First-principles data

Compound  Space group  Method  Result  experimental value
VI$_2$Br  C2/m, monoclinic  r2SCAN+rVV10  calculated smallest direct gap 0.31 eV  -
Li2GeP2  I-42d  HSE06  calculated smallest direct gap 1.86 eV; ρ 2.68 g/cm3; formation energy with respect to competing phases -8 meV atom⁻¹  -
CsCuSe4  P21  r2SCAN  calculated smallest direct gap 1.39 eV  -
PaSe2Cl  Pm  HSE06  calculated smallest direct gap 1.29 eV  -
Ba$_2$Sr$_2$Fe$_3$O$_8$  I4/mmm, tetragonal  r2SCAN  calculated smallest direct gap 0.97 eV  -
Cu$_2$ZnI$_4$  I$\bar{4}$, tetragonal  HSE06  calculated smallest direct gap 2.99 eV  Cu2ZnI4 (I-42m): band gap = 3.1 eV (film, optical absorption)
LiBeH$_3$  P2$_1$, monoclinic  r2SCAN  calculated smallest direct gap 5.70 eV  -
sodium hydrogen sulfate (NaHSO$_4$)  Cc, monoclinic  HSE06  calculated smallest direct gap 7.84 eV  -
pre-perovskite PTO  I4/m, tetragonal  HSE06  calculated smallest direct gap 3.45 eV  -
thallium hexachlorostannate (Tl$_2$SnCl$_6$)  Fm$\bar{3}$m, cubic  HSEsol  calculated smallest direct gap 3.82 eV; calculated E$_g$ (with SOC) 3.64 eV; ρ 5.05 g/cm3; formation energy with respect to competing phases -55 meV atom⁻¹  -
KGa$_2$F$_7$  I4/mmm, tetragonal  r2SCAN  calculated smallest direct gap 3.82 eV  -
Cs2NiAs2  Cmcm  HSE06  calculated smallest direct gap 1.77 eV  -
AgSiBO$_4$  R$\bar{3}$m, rhombohedral  HSE06  calculated smallest direct gap 4.16 eV  -
CuAl$_2$Si$_2$N$_5$  P2$_1$, monoclinic  r2SCAN  calculated smallest direct gap 2.97 eV  -
Mg3Fe9Cr4O24  P1  r2SCAN  calculated smallest direct gap 0.36 eV  -
LuAgSe$_2$  P2$_1$2$_1$2$_1$, orthorhombic  HSE06  calculated smallest direct gap 2.04 eV  -
Ga$_2$SnBr$_8$  C2/m, monoclinic  HSE06  calculated smallest direct gap 3.79 eV  -
MgCuP  Pnma, orthorhombic  r2SCAN  calculated smallest direct gap 1.08 eV  -
RbAgO$_2$  Cmcm, orthorhombic  r2SCANh  calculated smallest direct gap 2.79 eV; ρ 4.45 g/cm3; formation energy with respect to competing phases 11 meV atom⁻¹  -
Cs$_2$Hg$_3$Te$_4$  Ibam, orthorhombic  HSE06  calculated smallest direct gap 1.57 eV  -
belloite (Cu(OH)Cl)  -  r2SCAN+rVV10  calculated smallest direct gap 1.03 eV  -
LaTaF$_8$  Cccm, orthorhombic  HSE06  calculated smallest direct gap 7.26 eV  -
KBaCo2O4  I-4  r2SCAN+U  calculated smallest direct gap 1.06 eV  -
Ag$_4$Cr$_5$S$_{10}$  C2/m, monoclinic  r2SCAN+rVV10  calculated smallest direct gap 0.68 eV  -